First-principles data

- F4 Rb1 Sc1 (space group P4/mbm), in the RbAlF4 lattice: LAK calculated E_g (direct) 7.311 eV
- zinc-blende Si0.5Ge0.5 (space group F-43m), (001) biaxial strain, ε = -1%: GW (G0W0 from LDA) calculated E_g (direct) 2.339 eV
- ordered SnS0.5Se1.5 (space group P3m1), at p = 6 GPa: PBE+D3(BJ) (remark: doubtful: the gap is so narrow that the bands may be crossed or inverted) calculated E_g (direct) 0.490 eV
- PbTiO3 (lead titanium oxide) (space group R32): HSE06 hybrid DFT calculated E_g (direct) 1.416 eV
- hexagonal molybdenum ditelluride: HSE06@PBE calculated E_g (direct) 1.464 eV [measured: smallest direct gap = 1.06 eV (spectroscopic ellipsometry)]
- As1 Ga3 P2 (space group P3m1), (0001) biaxial strain, ε = -1.6%: GW (G0W0 from PBE) calculated E_g (direct) 1.926 eV
- ordered In0.25Ga0.5Al0.25Se (space group P3m1): HSE06@PBE calculated E_g (direct) 1.570 eV
- O3 Sc1 Y1 (space group R3c): DFT (PBE) calculated E_g (direct) 4.625 eV
- O3 Pb1 Sn1 (space group Amm2): GW (G0W0 from PBEsol) calculated E_g (direct) 3.980 eV [measured: O3 Pb1 Sn1 (Fd-3m): band gap = 2.8 eV (powder, UV-vis diffuse reflectance)]
- K5 Li1 S3 (space group P-62m): PBE+D3(BJ) calculated E_g (direct) 1.675 eV
- Al1 Sb1 Se1 Te2, nanosheet: DFT (PBEsol) calculated E_g (direct) 1.079 eV
- HfZrO4 (space group Pc): r²SCANh calculated E_g (direct) 5.259 eV